Simulation summary

According to PBE, v_{Si}^0 (site 2 of 3) in monoclinic Ge3Si3N8 (space group Pm) (42-atom simulation cell, with respect to the elemental phases) (remark: doubtful) has an energy of formation of 11.03 eV.
According to r2SCAN, CoNiCu2 (space group Pmm2) has a total magnetic moment per atom of 0.56 μB/atom.
At the rev-vdW-DF2 level, S_{Se} (next to 3 Ti) in trigonal TiPtSe4 (space group P-3m1) (on 1 of 16 sublattice sites) shows a mean density of states in a window of roughly ±0.4 eV centred on EF of 0.310 states/eV per atom.
According to PBE0, tetragonal CdHgI4 (space group P-4m2) has a computed maximum bandgap in the neighbourhood of the Fermi energy of 3.208 eV and a computed HOMO-LUMO energy gap ΔEHL of 3.208 eV.
At the PBEsol level, a (10-10) slab of trigonal Hf2ZrC3 (space group P-3m1) (11.3 Å thick layer) shows a mean density of states in a window of roughly ±0.2 eV centred on EF of 0.482 states/eV per atom.
According to PBEsol, rhombohedral TiNbCN (space group R3m) has a mean density of states in a window of roughly ±0.4 eV centred on EF of 0.338 states/eV per atom.
According to optB88-vdW, a (100) slab of orthorhombic Pt2GeSi (space group Pmn21) (3.7 Å thick layer) (remark: doubtful: it includes the strain energy of another functional's geometry) has a specific surface energy of 0.96 J m⁻².
According to PBE, orthorhombic WTa (space group Ama2) has a computed band-gap energy of 0.00 eV.
According to PET-MAD-S 1.6 (machine-learned potential), a (11-20) slab of trigonal MgZnTe2 (space group P3m1) (6.6 Å thick layer) has a specific surface energy of 0.34 J m⁻².
According to PBE, v_{Al}^0 in zinc-blende AlP (space group F-43m) (phosphorus-rich, 54 atoms/cell) (remark: doubtful: it includes the strain energy of another functional's geometry) has an energy of formation of 3.62 eV.
At the HSE06@PBE level, the (100) surface of HfSnO4 (space group Cmmm) (10.2 Å film) shows a computed lowest direct bandgap of 2.919 eV.
At the PBE level, a sheet of Hf2Sn2Te3SSe4 shows a mean NN distance of 2.711 Å, a thickness between the outermost atoms of 3.427 Å, a lattice parameter along the a axis of 7.624 Å, a cell parameter along the b axis of 13.95 Å, a mean bond length at the S site for 3-fold coordination of 2.600 Å and a mean bond length at the Te site for 3-fold coordination of 2.962 Å.
According to PBEsol, a (11-20) slab of trigonal InGaPSb (space group P3m1) (8.4 Å thick layer) has a conduction band minimum below the vacuum level of 3.89 eV.
According to r2SCAN+D3(BJ), an atomically thin sheet of rhombohedral BiSbSe2Te (space group R3m) (2-layer-thick film) has a cleaving energy of 0.33 J m⁻².
According to PET-OMAD-S (machine-learned potential), SnSi2Ge3 (space group P3m1) has an elastic modulus C44 of 26.75 GPa.
At the PBEsol level, a (111) slab of body-centered cubic Nb (7.5 Å thick layer) shows a work function Φ of 3.80 eV. In experiments on it, the work function is 4.08 eV ((111) face).
At the LDA level, orthorhombic ScTaPb4 (space group F222) (remark: doubtful: it includes the strain energy of another functional's geometry) shows a formation energy per atom of 0.12 eV per atom.
According to PBEsol, triclinic Mg4Ge2SnSiN8 (space group P1) has an electron effective mass m* of 0.26 m0.
According to rev-vdW-DF2, monoclinic ReWS2Se2 (space group Pm) has a mean density of states in a window of roughly ±0.4 eV centred on EF of 0.380 states/eV per atom.
At the RPBE level, hexagonal AlIn3N4 (space group P63mc) (remark: doubtful: it includes the strain energy of another functional's geometry) shows a formation energy per atom of -0.21 eV per atom.
According to PBE, a (110) slab of CrB-type ZrNi (6.3 Å thick layer) has a mean density of states in a window of roughly ±0.2 eV centred on EF of 0.989 states/eV per atom.
According to PBE, orthorhombic HfNiSi2 (space group Pmn21) has a computed band-gap energy of 0.00 eV.
At the LDA level, v_{Ge}^0 (site 1 of 2) in trigonal ScGe2SbTe5 (space group P3m1) (36-atom simulation cell, with respect to the elemental phases) (remark: doubtful: it includes the strain energy of another functional's geometry) shows an energy of formation of 0.66 eV.
At the PBEsol level, a (110) slab of tetragonal Ru2Pt2NiAl5 (space group P4mm) (4.4 Å thick layer) shows a work function Φ of 4.73 eV.